Computed values

Compound  Symmetry  System  observed  Theory  Result
monoclinic In2Na2GeS6  Cc  -  band gap = 3.17 eV (powder, 298 K, UV-vis diffuse reflectance)  HSE06@PBE  computed smallest direct gap 3.250 eV
Mg2SnSiO6  R3  -  -  GGA-PBEsol  computed band gap 3.28 eV
HfSi4C3Ge2  I-4m2  -1% uniaxial strain along [001]  -  GGA-PBEsol  lattice constant a 3.399 Å; lattice constant c 25.75 Å; density 5.271 g/cm³; mean distance to the nearest neighbour 2.035 Å; shortest distance from Si to its first shell of neighbours 1.906 Å; longest distance from Si to its first shell of neighbours 1.965 Å
trigonal Al2NP  P3m1  -  -  LDA  formation energy -0.84 eV/atom